First-principles data

| Crystal | Symmetry | Case | Method | Remark | Result | measured |
|---|---|---|---|---|---|---|
| MgTe | Pmmn | - | DFT-PBEsol | - | formation energy -0.76 eV per atom | MgTe (phase not stated): formation enthalpy -50 kcal/mol (298 K) |
| MgPbBr₄ | P2/m | - | r²SCAN+D3(BJ) | - | m_h* (harmonic average over directions) 0.867 m₀ | - |
| Cu3Sc2InO6 | C2/m | - | DD-RSH-CAM | - | computed energy gap 3.96 eV | - |
| Ag5In3 | Cmmm | Pt substituting for Ag (site 1 of 3), 1 in 20 | GAM | - | density of states within about 0.4 eV of the Fermi energy 0.340 states/eV per atom | - |
| BaCa2MgSe4 | Cmcm | Cl substituting for Se (next to 4 Ca), 1 in 16 | DFT-HSE06 | doubtful: it includes the strain energy of another functional's geometry | substitution energy E_sub 0.53 eV | - |
| La₂Pt₄GeSi₃ | P4̄m2 | Nᵢ (q = 0) center, 30-atom host supercell | DFT-HSE06 | - | density of states within about 0.4 eV of the Fermi energy 0.320 states/eV per atom | - |
| La₄Pt₆ZnHgSn₈ | I4̄2m | - | optPBE-vdW | - | formation energy -0.77 eV per atom | - |
| Hf₃Ti₂Se₉Te | P3m1 | Te_Ti (q = 0) center (next to 6 Se), relative to the pure elements, supercell of 45 atoms | HSE06+D3(BJ) | doubtful: it includes the strain energy of another functional's geometry | ΔE_f 3.55 eV | - |
| La4Ni6Pt2SiGe7 | I-42m | - | HISS | - | computed energy gap 0.00 eV | - |
| LuVO₄ | C2/c | - | r²SCAN+rVV10 | - | computed largest gap near E_F 3.078 eV; computed HOMO-LUMO energy gap ΔE_HL 3.078 eV | LuVO4 (I41/amd): optical gap 3.76 eV (at an unstated temperature, by optical absorption, on a single crystal) |
| Ti₄Mo₃Al₉ | P4/mmm | Vac_Mo (q = 0) center (site 2 of 2), relative to the pure elements, supercell of 32 atoms | vdW-DF-cx | doubtful: it includes the strain energy of another functional's geometry | ΔE_f 1.39 eV | - |
| Y₂Pt₄InAl | - | slab cut parallel to the (101̄0) plane, t ≈ 8 Å, outermost Pt atoms replaced with Ag | HISS | - | work function 3.51 eV | - |
| Cu₄In | Imma | - | HISS | - | computed energy gap 0.00 eV | - |
| ZrTiSi | I4/mmm | (001) surface, 14.7 Å film | DFT-r2SCAN | - | density of states within about 0.2 eV of the Fermi energy 1.031 states/eV per atom | - |
| Hf₂ZrNi₂Si₃ | C2/m | - | r²SCAN+rVV10 | - | density of states within about 0.4 eV of the Fermi energy 0.500 states/eV per atom | - |
| tetradymite-type Sb2SeTe2 | R-3m | - | HSE06+D3 | doubtful | computed largest gap near E_F 0.434 eV; computed HOMO-LUMO energy gap ΔE_HL 0.434 eV | band gap 0.34 eV (296 K, optical transmission) |
| SrMgPd₂Ga | I4̄m2 | Pd_Ga (q = 0) center, 25-atom host supercell | DFT (LDA) | - | density of states within about 0.4 eV of the Fermi energy 0.420 states/eV per atom | - |
| Pd₂AsTe (112̄0) | P6̄m2 | 7.9 Å slab | r²SCAN+SOC | - | work function 4.87 eV | - |
| Y3Cu4Zn2 | C2/m | - | DFT-PBEsol | - | Debye temperature from elastic wave velocities 239.9 K | - |
| ordered Hf₂.₅Zr₀.₅Co | Cm | - | DFT-HSE06 | - | computed energy gap 0.00 eV | - |
| Ti₂Pt₃ | Cmcm | - | SG4 | - | computed energy gap 0.00 eV | - |
| Sr₃Sn₂O₇ | Cmcm | Ag_Sr center (8-fold site), 1-in-6 replacement | MS0 | doubtful: it includes the strain energy of another functional's geometry | substitution energy E_sub 7.13 eV | - |
| HfPt₆Cu | P4/mmm | Mn_Cu center, 1-in-4 replacement | DFT-PBEsol | doubtful | total magnetic moment per cell 3.764 Bohr magnetons | - |
| LaY₂AlC | P2/m | Ba_La center, 1-in-6 replacement | DFT-r2SCAN | - | a-axis lattice constant 4.939 angstrom; lattice parameter b 4.938 angstrom; cell length c 5.223 angstrom; avg. dopant–NN distance (2 neighbors) 2.780 angstrom; ΔV_atom/V_atom 1.260 % | - |
| MgCu₂Zn₄ | I4/mmm | Vac_Cu (q = 0) center, 28-atom host supercell | DFT-r2SCAN | - | mean radial displacement of the defect's first coordination shell (positive outward) -0.028 angstrom; largest displacement of a host atom 0.078 angstrom | - |
| AuSnBi | P3m1 | Sb_Sn center, 1-in-9 replacement | rMS-RPBEl | doubtful: it includes the strain energy of another functional's geometry | substitution energy E_sub 0.01 eV | - |
| Sr2CN2F2 | P-3m1 | (10-11) surface, 9.6 Å film | DFT-HSE06 | - | computed direct band gap 4.478 eV | - |
| Mo₂Si | I4/mcm | Vac_Mo (q = 0) center, 24-atom host supercell | DFT-r2SCAN | - | density of states within about 0.4 eV of the Fermi energy 0.649 states/eV per atom | - |
| Sr₄PSbICl | P2/m | - | DFT-HSE06 | - | average distance between I and its 6 nearest neighbours 3.453 angstrom; average distance between Cl and its 6 nearest neighbours 3.532 angstrom | - |
| YNiCuZn | R3m | (11-20) surface, 4.1 Å film | DFT (LDA) | doubtful: it includes the strain energy of another functional's geometry | surface energy per unit area 1.60 J m⁻² | - |
| MgCdZn₂Te₄ | R3m | Bi_Te center (next to 1 Cd and 3 Zn), 1-in-16 replacement | vdW-DF-cx | doubtful | total magnetic moment per cell 0.452 Bohr magnetons; largest local spin magnetic moment μ_spin 0.140 Bohr magnetons | - |
| ScZrAl | I4mm | - | DFT-PBEsol | - | computed energy gap 0.00 eV | - |